DFT results

mTASK run on SnInO₃ (P-31m, No. 162), biaxially strained by -0.8% in the (0001) plane finished: lowest photon energy hν with α ≥ 10 μm⁻¹ = 3.795 eV, spectral reflectance at 589 nm = 10.01 %, refractive index n (λ = 589 nm) = 1.925, optical constant k at λ = 589 nm = 0.000, refractive index n (λ = 193 nm) = 1.831, optical constant k at λ = 193 nm = 0.640
r²SCAN run on AuCa₂O₂I (R-3m, No. 166) finished: lowest photon energy hν with α ≥ 10 μm⁻¹ = 3.547 eV, spectral reflectance at 589 nm = 14.84 %, refractive index n (λ = 589 nm) = 2.253, optical constant k at λ = 589 nm = 0.000, refractive index n (λ = 193 nm) = 2.314, optical constant k at λ = 193 nm = 1.246
HSE run on Pb₂TiCaO₆ (F-43m, No. 216) finished: lowest photon energy hν with α ≥ 10 μm⁻¹ = 4.655 eV, spectral reflectance at 589 nm = 15.32 %, refractive index n (λ = 589 nm) = 2.286, optical constant k at λ = 589 nm = 0.000, refractive index n (λ = 193 nm) = 2.062, optical constant k at λ = 193 nm = 1.801
mBEEF run on HfAc₂N₂Se₂ (I4/mmm, No. 139) finished: lowest photon energy hν with α ≥ 10 μm⁻¹ = 2.917 eV, spectral reflectance at 589 nm = 24.15 %, refractive index n (λ = 589 nm) = 2.923, optical constant k at λ = 589 nm = 0.155, refractive index n (λ = 193 nm) = 2.725, optical constant k at λ = 193 nm = 1.902
r²SCAN run on tetragonal InTe (I4/mcm), +1.6% uniaxial strain along [001] finished: lowest photon energy hν with α ≥ 10 μm⁻¹ = 1.863 eV, spectral reflectance at 589 nm = 41.69 %, refractive index n (λ = 589 nm) = 4.532, optical constant k at λ = 589 nm = 0.696, refractive index n (λ = 193 nm) = 1.030, optical constant k at λ = 193 nm = 2.142
GGA-PBEsol run on Si3GeC6 (Cm), +2.4% uniaxial strain along [100], other dimensions held finished: lowest photon energy hν with α ≥ 10 μm⁻¹ = 3.312 eV, spectral reflectance at 589 nm = 26.62 %, refractive index n (λ = 589 nm) = 3.131, optical constant k at λ = 589 nm = 0.046, refractive index n (λ = 193 nm) = 3.510, optical constant k at λ = 193 nm = 2.320
HSE03 run on Cu₂Mg₂Ba₃As₄ (P-3m1, No. 164) finished: lowest photon energy hν with α ≥ 10 μm⁻¹ = 1.873 eV, spectral reflectance at 589 nm = 38.49 %, refractive index n (λ = 589 nm) = 4.027, optical constant k at λ = 589 nm = 0.959, refractive index n (λ = 193 nm) = 1.353, optical constant k at λ = 193 nm = 2.171
revM06 run on Al₃BNP₃ (Cm, No. 8), biaxially strained by +1% in the (010) plane finished: lowest photon energy hν with α ≥ 10 μm⁻¹ = 4.367 eV, spectral reflectance at 589 nm = 21.08 %, refractive index n (λ = 589 nm) = 2.698, optical constant k at λ = 589 nm = 0.000, refractive index n (λ = 193 nm) = 3.674, optical constant k at λ = 193 nm = 1.803
r2SCAN-L run on ZrSe₃ (P2₁/m, No. 11), biaxially strained by +2% in the (001) plane finished: lowest photon energy hν with α ≥ 10 μm⁻¹ = 1.722 eV, spectral reflectance at 589 nm = 31.79 %, refractive index n (λ = 589 nm) = 3.496, optical constant k at λ = 589 nm = 0.536, refractive index n (λ = 193 nm) = 1.124, optical constant k at λ = 193 nm = 1.996
HSE06+D3 run on CBr₄ (I-42m, No. 121) finished: lowest photon energy hν with α ≥ 10 μm⁻¹ = 5.439 eV, spectral reflectance at 589 nm = 7.619 %, refractive index n (λ = 589 nm) = 1.762, optical constant k at λ = 589 nm = 0.000, refractive index n (λ = 193 nm) = 2.362, optical constant k at λ = 193 nm = 0.339 [observed: CBr4 (monoclinic, C2/c): refractive index = 1.71 (at 589 nm, least principal value)]
B3LYP run on SiSn (P3m1) (remark: doubtful: the result may have an error that comes from the set-up or the analysis) finished: lowest photon energy hν with α ≥ 10 μm⁻¹ = 2.578 eV, spectral reflectance at 589 nm = 36.55 %, refractive index n (λ = 589 nm) = 4.056, optical constant k at λ = 589 nm = 0.065, refractive index n (λ = 193 nm) = 1.088, optical constant k at λ = 193 nm = 2.957
HSE run on Ag3PO4 (P-43n), +1.6% uniaxial strain along [001], other dimensions held finished: lowest photon energy hν with α ≥ 10 μm⁻¹ = 5.137 eV, spectral reflectance at 589 nm = 8.588 %, refractive index n (λ = 589 nm) = 1.829, optical constant k at λ = 589 nm = 0.008, refractive index n (λ = 193 nm) = 2.149, optical constant k at λ = 193 nm = 0.465 [observed: unstrained Ag3PO4 (P-43n): refractive index = 1.975 (powder, at 589 nm, grain immersion in index oils)]
r2SCANh run on MgK2SiTeSe3 (Cm) finished: lowest photon energy hν with α ≥ 10 μm⁻¹ = 3.986 eV, spectral reflectance at 589 nm = 17.37 %, refractive index n (λ = 589 nm) = 2.429, optical constant k at λ = 589 nm = 0.000, refractive index n (λ = 193 nm) = 2.397, optical constant k at λ = 193 nm = 1.835
optPBE-vdW run on SnTl₂H₅F (I4mm, No. 107) finished: lowest photon energy hν with α ≥ 10 μm⁻¹ = 3.010 eV, spectral reflectance at 589 nm = 19.40 %, refractive index n (λ = 589 nm) = 2.570, optical constant k at λ = 589 nm = 0.092, refractive index n (λ = 193 nm) = 1.382, optical constant k at λ = 193 nm = 1.837
rev-vdW-DF2 run on AlGaSe₂ (P-6m2, No. 187), biaxially strained by -3% in the (0001) plane finished: lowest photon energy hν with α ≥ 10 μm⁻¹ = 2.755 eV, spectral reflectance at 589 nm = 29.00 %, refractive index n (λ = 589 nm) = 3.333, optical constant k at λ = 589 nm = 0.066, refractive index n (λ = 193 nm) = 1.921, optical constant k at λ = 193 nm = 2.590
r²SCAN run on CdZnCaSO₆ (R3, No. 146) (remark: doubtful: the cells may differ in a second way, such as a distortion that only some of them made, so their differences needn't come from the stated change) finished: lowest photon energy hν with α ≥ 10 μm⁻¹ = 4.576 eV
r²SCAN run on SiO₂ (P6₃22, No. 182) finished: lowest photon energy hν with α ≥ 10 μm⁻¹ = 8.504 eV, spectral reflectance at 589 nm = 3.329 %, refractive index n (λ = 589 nm) = 1.446, optical constant k at λ = 589 nm = 0.000, refractive index n (λ = 193 nm) = 1.557, optical constant k at λ = 193 nm = 0.000 [observed: SiO2 (quartz): refractive index = 1.544 (at 589 nm, single tabulated index)]
HSE run on orthorhombic perovskite MgGeO₃ finished: lowest photon energy hν with α ≥ 10 μm⁻¹ = 5.697 eV, spectral reflectance at 589 nm = 8.898 %, refractive index n (λ = 589 nm) = 1.850, optical constant k at λ = 589 nm = 0.000, refractive index n (λ = 193 nm) = 2.108, optical constant k at λ = 193 nm = 0.262 [observed: MgGeO3 (phase not stated): refractive index = 1.741 (at 589 nm, least principal value)]
GW (G₀W₀@r2SCAN) run on In3Ga4AlN8 (Pm) finished: lowest photon energy hν with α ≥ 10 μm⁻¹ = 3.280 eV, spectral reflectance at 589 nm = 19.63 %, refractive index n (λ = 589 nm) = 2.579, optical constant k at λ = 589 nm = 0.159, refractive index n (λ = 193 nm) = 2.540, optical constant k at λ = 193 nm = 1.038
r²SCAN run on chalcopyrite-type CuPN₂, biaxially strained by -2.4% in the (001) plane finished: lowest photon energy hν with α ≥ 10 μm⁻¹ = 3.543 eV, spectral reflectance at 589 nm = 19.30 %, refractive index n (λ = 589 nm) = 2.567, optical constant k at λ = 589 nm = 0.000, refractive index n (λ = 193 nm) = 2.168, optical constant k at λ = 193 nm = 0.955
HSE run on chalcopyrite CuGaSe2 (I-42d), +1.6% biaxial strain in the (110) plane, other dimensions held finished: lowest photon energy hν with α ≥ 10 μm⁻¹ = 2.634 eV, spectral reflectance at 589 nm = 24.37 %, refractive index n (λ = 589 nm) = 2.938, optical constant k at λ = 589 nm = 0.173, refractive index n (λ = 193 nm) = 2.377, optical constant k at λ = 193 nm = 1.673 [observed: unstrained CuGaSe2 (chalcopyrite, I-42d): refractive index = 2.72]
r2SCAN+D3(BJ) run on CO₂ (R-3m, No. 166) finished: lowest photon energy hν with α ≥ 10 μm⁻¹ = 8.470 eV, spectral reflectance at 589 nm = 4.689 %, refractive index n (λ = 589 nm) = 1.553, optical constant k at λ = 589 nm = 0.000, refractive index n (λ = 193 nm) = 1.779, optical constant k at λ = 193 nm = 0.000 [observed: CO2 (cubic): refractive index = 1.4 (at 589 nm, solid CO2)]
r²SCAN run on Mg2PbZnTe4 (Pm), +1.5% uniaxial strain along [100], other dimensions held finished: lowest photon energy hν with α ≥ 10 μm⁻¹ = 2.238 eV, spectral reflectance at 589 nm = 30.66 %, refractive index n (λ = 589 nm) = 3.453, optical constant k at λ = 589 nm = 0.299, refractive index n (λ = 193 nm) = 1.506, optical constant k at λ = 193 nm = 2.146
r²SCAN run on MgCuAgSiSe₄ (I-4, No. 82) finished: lowest photon energy hν with α ≥ 10 μm⁻¹ = 2.390 eV, spectral reflectance at 589 nm = 25.08 %, refractive index n (λ = 589 nm) = 2.987, optical constant k at λ = 589 nm = 0.228, refractive index n (λ = 193 nm) = 2.300, optical constant k at λ = 193 nm = 1.645